Calculated properties

Compound, Symmetry, Functional, Cell volume per atom [Å³ per atom], experiment
Cd3HgTe4, R3m, GGA-PBEsol, 34, -
AlB2-type YSi2, -, r²SCAN-L, 19, volume 17.71 Å³/atom (diffraction)